Simulation summary

At the vdW-DF2 level, orthorhombic ordered Ta<sub>0.5</sub>Nb<sub>0.5</sub>As [Imm2] (-1.2% isotropic strain within the (001) plane) (remark: without LO-TO splitting) shows a highest zone-center phonon of 240 cm⁻¹. At the HISS level, orthorhombic In<sub>7</sub>Pb<sub>5</sub> [Pmm2] (+0.75% isotropic strain within the (001) plane) shows a calculated band gap of 0.00 eV. At the r2SCAN level, orthorhombic ordered In<sub>0.5</sub>Ga<sub>0.5</sub>S<sub>0.5</sub>Se<sub>0.5</sub> [Pmn2<sub>1</sub>] (-2% isotropic strain within the (001) plane) shows a hole mass (harmonic mean over directions) of 0.614 m_e, an energy relative to the unstrained cell of 4.086 meV/atom and a mean in-plane stress, positive in tension of -1.253 GPa. At the vdW-DF2 level, tetragonal ordered Cd<sub>0.2</sub>Hg<sub>0.8</sub>Se [I-4] shows a volume of 33.8 Å³ per atom. At the MACE-MPA-0 (machine-learned potential) level, tetragonal Li<sub>2</sub>HgSiSe<sub>4</sub> [I-42m] shows a volume of 24.7 Å³ per atom. At the HSE03 level, InGaB2N4 [P3m1] shows a calculated band gap of 1.70 eV. According to vdW-DF-cx, monoclinic MgSn<sub>2</sub>Se<sub>3</sub> [C2/m] (C2/m ordering) (remark: doubtful: it includes the strain energy of another functional's geometry) has a formation energy of -0.78 eV per atom. At the r2SCAN level, tetragonal MnRu<sub>4</sub>Pb<sub>3</sub> [I4/mmm] ((001) biaxial strain, ε<sub>∥</sub> = +1.6%, ε<sub>⊥</sub> = 0) shows a density of states within about 0.4 eV of the Fermi level of 0.673 states/eV per atom, a largest spin moment on one atom of 4.134 μB, an energy relative to the unstrained cell of 9.776 meV/atom and a mean in-plane stress, positive in tension of 5.575 GPa. At the HSE06+D3(BJ) level, C10H12Cl2AuN4O2 [P-1] (remark: doubtful: it includes the strain energy of another functional's geometry) shows a formation energy of -0.15 eV per atom. According to SCAN, tetragonal Ta<sub>2</sub>NbRu<sub>3</sub> [P4/mmm] (at a pressure of 10 GPa) has a density of states within about 0.2 eV of the Fermi level of 0.666 states/eV per atom. At the HSE06 level, tetragonal BaCuPS<sub>4</sub> [I-4] (+1.5% isotropic strain within the (001) plane) shows a strain normal to the (001) plane of -2.810 %. According to TM, rhombohedral CoPtCu<sub>5</sub> [R3m] has a density of states within about 0.2 eV of the Fermi level of 0.453 states/eV per atom, a spin polarisation near the Fermi level of -27.33 % and a largest spin moment on one atom of 1.762 μB. According to EAM (force field), hexagonal close-packed ruthenium (+0.8% isotropic strain within the (0001) plane) has a volume of 13.8 Å³ per atom. When unstrained Ru (P63/mmc) is measured, the volume is 13.55 Å³/atom (diffraction). At the PBEsol level, monoclinic Rb<sub>2</sub>CaMgSb<sub>2</sub> [P2<sub>1</sub>/m] shows an energy relative to the P-4m2 order of 8.875 meV/atom. At the PBEsol level, trigonal ordered ZnS<sub>0.5</sub>Se<sub>0.25</sub>Te<sub>0.25</sub> [P3m1] (remark: doubtful: the gap is so narrow that the bands may be inverted) shows an electron effective mass of 0.12 electron masses. At the HSE06+D3 level, triclinic C<sub>6</sub>Al<sub>2</sub>Cl<sub>10</sub>N<sub>2</sub>S<sub>4</sub> [P-1] (at a pressure of 4.5 GPa) shows a calculated smallest direct gap of 1.636 eV. According to r2SCAN, monoclinic MoSnPtTe<sub>6</sub> [Cm] has a density of 7.513 g/cm³, a mean distance to the nearest neighbour of 2.706 Å, a lattice constant a of 13.95 Å, a lattice constant b of 3.934 Å, a lattice constant c of 9.555 Å and a β of the conventional cell of 97.70 °. According to PET-OMat-S+D3(BJ) (machine-learned potential), tetragonal Rb<sub>2</sub>CaMgAs<sub>2</sub> [P-4m2] has a volume of 30.7 Å³ per atom. At the r2SCAN level, orthorhombic WSnO<sub>4</sub> (+3% shear, axes [001] and [100]) shows a hole mass (harmonic mean over directions) of 1.721 m_e, an energy relative to the unstrained cell of 1.240 meV/atom and a shear stress of 0.980 GPa. At the PET-OMat-S (machine-learned potential) level, CuPbH6 [R-3m] (remark: without LO-TO splitting) shows a highest zone-center phonon of 1555 cm⁻¹. At the rVV10 level, triclinic C<sub>4</sub>H<sub>6</sub>N<sub>4</sub>O<sub>3</sub>S<sub>2</sub> [P-1] (-0.5% isotropic strain within the (100) plane) shows a volume of 10.5 Å³ per atom. When unstrained C4H6N4O3S2 (P-1) is measured, the volume is 10.81 Å³/atom (100 K, diffraction). According to PET-OMat-S (machine-learned potential), BeAl2SiN4 [I-42m] has an elastic constant C44 of 191.2 GPa, a Poisson's ratio (Hill average) of 0.218, a longitudinal speed of sound in a polycrystal of 11.10 km/s, a transverse speed of sound in a polycrystal of 6.663 km/s and an elastic Debye temperature of 1033 K. At the rSCAN level, tetragonal PdNiSn<sub>4</sub> [P4/mmm] shows a density of states within about 0.2 eV of the Fermi level of 0.390 states/eV per atom. At the LDA level, monoclinic yttrium disilicide (YSi<sub>2</sub>) [C2/m] shows a density of states within about 0.2 eV of the Fermi level of 0.216 states/eV per atom, a shear modulus (Hill average) of 62.66 GPa, a Young's modulus (Hill average) of 155.9 GPa, an energy relative to the I41/amd structure of -23.98 meV/atom, a Poisson's ratio (Hill average) of 0.244 and a longitudinal speed of sound in a polycrystal of 6.565 km/s.